DFT results

With r²SCAN, we obtain for Cu2O (space group P43212) a mean atomic volume of 12.8 Å3/atom. Experimentally, Cu2O (Pn-3m) has a volume of 12.97 Å³/atom (diffraction).
With HSE06, we obtain for triclinic AuCu5Sn4 (space group P1) an electronic density of states near the Fermi level (within about 0.4 eV) of 0.259 states/eV per atom.
With PBEsol, we obtain for a tetragonal Sc4ZrRu5(101) slab (space group P4/mmm) (12.5 Å thick layer) a specific surface energy of 2.46 J m-2.
Calculations on a neutral H interstitial in VNi14Ga (space group P4/mmm) (32-atom cell, from the pure elements) with PBEsol yield an E_f of -0.25 eV.